Simulation summary

At the MACE-MPA-0 (machine-learned potential) level, Ti₂ZnN MAX phase (uniaxially strained by +2.4% along [11̄00], zero transverse strain) shows a lowest Γ-point phonon frequency excluding acoustic modes (imaginary reported as negative) of 67.50 cm⁻¹.
According to PBEsol, trigonal Ti₃C₂ (space group P3̄m1) has a lowest Γ-point phonon frequency excluding acoustic modes (imaginary reported as negative) of 176.0 cm⁻¹.
Experimentally, WSe2 (P63/mmc) has a thermal conductivity of 2.45 W/(m K) (along c, 295 K, time-domain thermoreflectance) and a thermal conductivity of 40 W/(m K) (in the basal plane, 295 K, time-domain thermoreflectance). At the r2SCAN+D3(BJ) level, 2H-WSe2 (space group P63/mmc) shows a lowest Γ-point phonon frequency excluding acoustic modes (imaginary reported as negative) of 22.45 cm⁻¹, a mean κ_lat (T = 300 K) of 40.27 W m-1 K-1, a κL (⊥ c, 300 K) of 58.88 W m-1 K-1 and an isotropic average of the lattice thermal conductivity tensor at 300 K in the absence of isotopic disorder of 43.38 W m-1 K-1.
According to r2SCAN, rhombohedral InGaAl₃P₅ (space group R3m) has a lowest Γ-point phonon frequency excluding acoustic modes (imaginary reported as negative) of 53.54 cm⁻¹, a ⟨ε∞⟩ of 8.113 and a mean long-wavelength refractive index of 2.848.
According to PBEsol, orthorhombic Na₃AgO₂ (space group Ibam) has a lowest Γ-point phonon frequency excluding acoustic modes (imaginary reported as negative) of 100.6 cm⁻¹, a ⟨ε∞⟩ of 4.112 and a mean long-wavelength refractive index of 2.028.
At the r2SCAN+D3(BJ) level, trigonal Hf₃SSe₃Te₂ (space group P3m1) shows a lowest Γ-point phonon frequency excluding acoustic modes (imaginary reported as negative) of 16.49 cm⁻¹.
According to PBEsol, trigonal Mg₃STe₂ (space group P3̄m1) ((101̄0) plane strained biaxially by +2%, remaining dimensions unchanged) has a lowest Γ-point phonon frequency excluding acoustic modes (imaginary reported as negative) of 59.15 cm⁻¹.
At the r2SCAN level, Rb2CN2 (space group C2/m) shows a lowest Γ-point phonon frequency excluding acoustic modes (imaginary reported as negative) of 53.77 cm⁻¹, a ⟨ε∞⟩ of 2.697 and a mean long-wavelength refractive index of 1.642.
According to HSE06, Ta5Fe (space group P4/mmm) (-1.2% biaxial strain in the (100) plane) has a lowest Γ-point phonon frequency excluding acoustic modes (imaginary reported as negative) of 46.24 cm⁻¹.
At the rVV10 level, tetragonal OF₂ (space group I4₁/amd) shows a lowest Γ-point phonon frequency excluding acoustic modes (imaginary reported as negative) of 20.39 cm⁻¹.
At the PBEsol level, Cr3Si-type Ta₃Pt shows a lowest Γ-point phonon frequency excluding acoustic modes (imaginary reported as negative) of 64.89 cm⁻¹.
According to r2SCAN+rVV10, trigonal ZrMoSe₃Te (space group P3m1) (under +1.5% shear between [11̄00] and [0001]) has a lowest Γ-point phonon frequency excluding acoustic modes (imaginary reported as negative) of 20.75 cm⁻¹.
At the PBEsol level, orthorhombic Cs₂TaNbO₆ (space group Imm2) (remark: doubtful: it relaxed to a cell whose proportions differ from the given one's by over 8%) shows a lowest Γ-point phonon frequency excluding acoustic modes (imaginary reported as negative) of 44.53 cm⁻¹, a ⟨ε∞⟩ of 3.882 and a mean long-wavelength refractive index of 1.970.
At the r2SCAN level, orthorhombic GaBiO₄ (space group Cmmm) (under +4.5% shear between [100] and [001]) (remark: doubtful) shows a lowest Γ-point phonon frequency excluding acoustic modes (imaginary reported as negative) of 86.71 cm⁻¹.
At the r2SCAN+D4 level, rhombohedral BaMgS₂O₈ (space group R3̄) shows a lowest Γ-point phonon frequency excluding acoustic modes (imaginary reported as negative) of 101.6 cm⁻¹, a ⟨ε∞⟩ of 2.654, a mean long-wavelength refractive index of 1.629 and a birefringence Δn (ne − no) of -0.030.
According to vdW-DF-C09, rhombohedral NaLuPo₂ (space group R3̄m) has a lowest Γ-point phonon frequency excluding acoustic modes (imaginary reported as negative) of 70.48 cm⁻¹.